Calculated properties

MgSr₂TeO₆ [P4/mmm], at 2 GPa by DFT-PBEsol -> atomic volume 12.7 Å^3/atom
KCdCl₃ [Pm-3m] by PW91 -> Hill-averaged shear modulus G_H 12.56 GPa, E_VRH 33.20 GPa, C11 56.62 GPa, C12 18.18 GPa, C44 9.39 GPa
BiSbSeTe₂ [Cm], -1.5% biaxial strain in the (001) plane by PET-OMat-S+D3(BJ) (machine-learned potential) -> atomic volume 30.9 Å^3/atom
InTe [P-6m2] by PBE+D3(BJ) -> C33 32.53 GPa, C44 11.09 GPa, Poisson's ratio (Hill) 0.260
AgBGe [P63/mmc] by DFT (LDA) -> electronic density of states near the Fermi level (within about 0.2 eV) 0.153 states/eV per atom
ZrPtS4 [P2/m], +1.5% biaxial strain in the (100) plane, other dimensions held by DFT-r2SCAN -> m_h* (harmonic average over directions) 0.700 m_e
MoSSe, sheet, +1% biaxial strain in its plane by vdW-DF-cx -> theoretical bandgap 1.43 eV
AgInAsCl [I2₁2₁2₁], +2% biaxial strain in the (001) plane, other dimensions held by HSE06@PBE -> theoretical bandgap 0.92 eV
CsCl-type NiAl by rSCAN -> atomic volume 11.7 Å^3/atom; vs experimental value: volume 11.96 Å³/atom (diffraction)
InPO₄ [Pnma], +2.4% uniaxial strain along [010] by DFT (LDA) -> strain energy E_s 2.933 meV per atom, uniaxial stress (+ tensile, − compressive) 3.273 GPa
Ta₂WMo₃C₆ [Cm] by DFT-PBEsol -> electronic density of states near the Fermi level (within about 0.4 eV) 0.462 states/eV per atom
AgCuCd2 [P4/mmm] by DFT-PBE (remark: without LO-TO splitting) -> top zone-centre optical mode 153 cm^-1
β-SnS [Cmcm] by HSE06@PBE -> theoretical direct band gap 1.102 eV; vs experimental value: SnS (alpha-SnS, orthorhombic Pnma): smallest direct gap 1.3 eV (single crystal, 300 K, spectroscopic ellipsometry)
NaMnO2 [P-1], -3% biaxial strain in the (001) plane by DFT-PBEsol -> unit-cell parameter a 2.746 Å, lattice parameter b 3.082 Å, lattice parameter c 5.593 Å, D_calc 4.463 g/cm3, nearest-neighbor distance averaged over all atoms 1.997 Å, distance from sodium to the closest atom in its first coordination shell 2.315 Å; vs experimental value: unstrained NaMnO2 (β, Pmmn): density 4.2 g/cm³
Pt₂Fe₃ [Immm] by DFT-PBEsol -> magnetization M 1.84 μB/atom
ZnGeS₂ [P4mm] by DFT (LDA) -> atomic volume 19.4 Å^3/atom
Cr₃Co₃Ge₂ [P-6m2] by DFT-PBE -> atomic volume 11.7 Å^3/atom
Ag₃AuIn₄N₄I₄ [C2], +2.4% uniaxial strain along [010] by DFT-PBE -> atomic volume 25.5 Å^3/atom
Cu₂GaInO₄ [P-3m1] by DFT-r2SCAN (remark: without LO-TO splitting) -> top zone-centre optical mode 740 cm^-1
CrTi₃ZrN₅ [I4mm], -2.4% biaxial strain in the (001) plane by DFT-PBEsol -> unit-cell parameter a 2.960 Å, lattice parameter c 21.48 Å, D_calc 6.300 g/cm3, nearest-neighbor distance averaged over all atoms 2.059 Å, distance from titanium to the closest atom in its first coordination shell 2.003 Å, largest Ti–ligand distance in the first coordination shell 2.275 Å
BaSe [Fm-3m], on the lattice of BaTe by DFT-PBE (remark: without LO-TO splitting) -> top zone-centre optical mode 55 cm^-1
GeHf₅N₈ [I-4], +1% biaxial strain in the (001) plane by DFT-PBE -> perpendicular strain ε_⊥ along the (001) normal -0.436 %
WTaS₄ [Pm], on the lattice of WReS4 by PBE+D3(BJ) -> nearest-neighbor distance averaged over all atoms 2.430 Å, mean Ta-site bond distance (CN = 8) 2.633 Å
MnSe [R-3m] by DFT-PBE -> theoretical bandgap 0.60 eV; vs experimental value: MnSe (NaCl type, Fm-3m): band gap 2.5 eV